Simulation summary

When ordered Si0.5Ge0.5 (I-4m2) (+3% strain applied along the [110] axis) is calculated with Tersoff (force field), the volume is 21.5 Å³ per atom. When TiGaCl6 (R3) is calculated with rVV10 (remark: without LO-TO splitting), the highest zone-center phonon is 323 cm⁻¹. When Cu2ZnSnS4 (I-4) is measured, the volume is 20.02 Å³/atom (293 K, diffraction). When Cu2ZnSnS4 (I-4) is calculated with DFT-r2SCAN, the volume is 19.8 Å³ per atom. We ran r2SCAN+rVV10 on Ba3Fe2O5S (P4/mmm) (remark: doubtful: it includes the strain energy of another functional's geometry) and found that its formation energy is -2.32 eV per atom.